DFT results

formula, space group, case, functional, remark, result, observed
Ta3HfC4, Pm-3m, -, r²SCAN, without LO-TO splitting, top zone-centre optical mode 659 cm⁻¹, -
germanium carbide, R-3m, "uniaxial [1-100] strain of +3%, laterally clamped", HSEsol, -, theoretical minimum direct band gap 2.072 eV, -
gold, Fm-3m, -, GGA-PBEsol, doubtful, bulk elastic modulus 175 GPa, "bulk modulus 173.2 GPa (fcc, 293 K)"
rhodium monotelluride, P63/mmc, -, GGA-PBEsol, -, DOS near EF (about ±0.2 eV) 0.612 states/eV per atom; Fermi-surface average of vF 5.149 10⁵ m/s; Hill-averaged shear modulus GH 40.53 GPa; polycrystalline Young's modulus (Hill) 111.3 GPa; C11 197.3 GPa; C12 127.1 GPa, -
InI, Cmcm, -, PET-OMAD-S (machine-learned potential), -, lowest optical-branch frequency at the BZ center (negative for an imaginary mode) 30.44 cm⁻¹, -
NaZnAs, P4/nmm, -1.5% equibiaxial strain in (001), GGA-PBEsol, -, a 4.061 Å; lattice constant c 7.109 Å; mass density 4.625 g/cm^3; average nearest-neighbor distance ⟨dNN⟩ 2.713 Å; d_min(As–first shell) 2.557 Å; maximum distance from As to its first-shell neighbors 2.557 Å, unstrained NaZnAs (P4/nmm): a = 4.176 Å
rocksalt sodium fluoride, -, at a pressure of 3 GPa, GGA-PBE, -, electron band mass 0.56 m_0, -
AgAl, P3m1, -, r²SCAN, doubtful, DOS near EF (about ±0.2 eV) 0.267 states/eV per atom; Fermi-surface average of vF 7.696 10⁵ m/s, -
CuAlTe2, R-3m, -, r²SCAN, -, theoretical minimum direct band gap 1.271 eV, CuAlTe2 (I-42d): band gap 2.06 eV
hcp cadmium, -, -, GGA-PBEsol, -, "C13 55.51 GPa; C33 59.55 GPa; C44 9.69 GPa; Hill-averaged Poisson ratio 0.419; speed of sound (longitudinal, polycrystalline) 2.875 km s⁻¹; polycrystalline shear wave velocity 1.074 km s⁻¹", "C13 40.53 GPa (single crystal, 300 K), C33 50.85 GPa (hcp, single crystal, 300 K, adiabatic), C44 19 GPa (hcp (Mg type), single crystal), Poisson's ratio 0.29 (hcp), longitudinal speed of sound 2.78 km/s (plate (bulk) velocity), transverse speed of sound 1.5 km/s (293 K, isotropic solid)"
Janus SnSSe, P3m1, +3% biaxial strain in the (0001) plane, GW (G0W0 from PBE), -, theoretical VBM–CBM gap 0.89 eV, "SnSSe (alloy, P-3m1): band gap 1.59 eV (nanostructure, diffuse reflectance)"
Mg3STe2, I-4m2, -, PBEsol+D3, -, bulk elastic modulus 48 GPa, -
lithium antimonide, Fm-3m, at a pressure of 4.5 GPa, PBE+D3(BJ), -, average volume per atom 14.7 Å³ per atom, Li3Sb (Fm-3m) at ambient pressure: volume 17.64 Å³/atom (diffraction)
ω-titanium, -, at a pressure of 3 GPa, GGA-PBEsol, -, Fermi-surface average of vF 2.430 10⁵ m/s; Hill-averaged shear modulus GH 66.26 GPa; polycrystalline Young's modulus (Hill) 169.9 GPa; C11 218.7 GPa; C12 96.21 GPa; C13 66.00 GPa, "Ti (P6/mmm) at ambient pressure: shear modulus 60 GPa (polycrystal, resonant ultrasound), Young's modulus 152 GPa (polycrystal, resonant ultrasound), C11 178.9 GPa (300 K, measured polycrystal stiffness), C12 90.2 GPa (300 K, measured polycrystal stiffness), C13 60.8 GPa (300 K, measured polycrystal stiffness)"
Sc2AlN3, P-3m1, +1% equibiaxial strain in (10-10), PBE0, -, theoretical VBM–CBM gap 2.19 eV, -
Mo2NbCN2, P3m1, constrained to the Ta2NbCN2 lattice, GGA-PBEsol, -, electrical resistivity at 300 K 33.8 uOhm cm, -